First-principles data

chalcopyrite cadmium silicon arsenide
functional: HSE
net magnetic moment: 0.0 μB per atom

Zr4O6(OH)4·H2O [C2/c]
functional: HSE
calculated least direct gap: 5.51 eV

Rb4LiSn2VO7 [R3m]
functional: r2SCAN+rVV10
net magnetic moment: 0.0 μB per atom

CuSc3O6 [R3], neutral O vacancy
functional: r2SCAN with the RPA's correction
energy of a vacancy of O with the RPA's correction: 2.17 eV

W2O4(P2O7) [Pnma]
functional: r2SCAN+rVV10
energy above competing phases: 47 meV/atom

CaSc8SiS10 [P1], interstitial helium atom
functional: r²SCAN
binding energy of one added He atom: -0.35 eV
volume that one added He atom takes up: 3.4 Å³
change of the cell's net moment with one He atom added: 0.00 μB

CoWN2 [P6_3/mmc]
functional: HSE
calculated least direct gap: 0.69 eV

niobium trisulfide [P2_1/m], (102)-oriented surface
functional: r2SCAN+rVV10
surface energy: 0.4 J/m²

MgZn4S5 [P3m1]
functional: a hybrid's calculation of manganese's light (HSE06 ΔSCF on r2SCAN+U's structure, scaled to measurement)
energy of Mn²⁺'s emission: 1.88 eV

Mg13ZnGe14Sb27P [P1]
functional: HSEsol
density: 4.67 g/cm³
energy above competing phases: 103 meV/atom

rhombohedral indium(III) oxide
functional: HSE
calculated least direct gap: 2.80 eV
experimental value: In2O3 (Ia-3): optical gap = 3.75 eV (undoped)

CsMg6Ti11Cd3ZnB30 [P31m]
functional: r²SCAN
mean surface energy of the equilibrium shape: 0.62 J/m²
share of the equilibrium shape on its main form of face: 81 %
flatness of the equilibrium shape: 8.26
elongation of the equilibrium shape: 1
sphericity of the equilibrium shape: 0.49

PdSi23O48 [C2]
functional: HSE
calculated band gap: 1.9 eV

La3Ni2Cu9 [Immm], (031)-oriented surface, no spin
functional: r²SCAN
surface energy: 1.2 J/m²

colquiriite-type LiSAF
functional: r²SCAN
density: 3.43 g/cm³
energy above competing phases: -2 meV/atom
cohesive energy: 5.23 eV/atom
experimental value: density = 3.45 g/cm³ (trigonal, 300 K)

copper metasilicate [P2/m]
functional: r2SCAN+U+rVV10
volume: 12 Å³ per atom
experimental value: CuSiO3 (R-3): volume = 15.50 Å³/atom (diffraction)

Li2YPt3 [P6/mmm]
functional: r²SCAN
calculated band gap: 0.0 eV

Na2BaPb2TeSe3 [R3m]
functional: r2SCAN+rVV10
formation energy: -1.2 eV per atom

lutetium oxyselenide [P6_3/mmc]
functional: r2SCAN+rVV10
bulk modulus: 132 GPa

SnS [P213]
functional: r²SCAN
bulk modulus: 23 GPa
experimental value: SnS (Pnma): bulk modulus = 36.6 GPa (synchrotron powder XRD under pressure)

PaTcTe6SO16(SO4)3 [P1]
functional: r2SCAN+rVV10
density: 4.94 g/cm³
energy above competing phases: 62 meV/atom
cohesive energy: 4.48 eV/atom

La2YO3 [P-3m1]
functional: r2SCAN+rVV10
bulk modulus: 140 GPa

hafnium(IV) nitride [P2_1/m], interstitial helium atom
functional: r²SCAN
binding energy of one added He atom: -0.51 eV
volume that one added He atom takes up: 3.3 Å³
change of the cell's net moment with one He atom added: 0.00 μB

ternary skutterudite Rh2Ge3Se3 [R-3]
functional: the study of doping limits (r2SCAN, against HSE06's band edges)
n-type doping limit below the conduction-band bottom: 0.27 eV
p-type doping limit above the valence-band top: -1.00 eV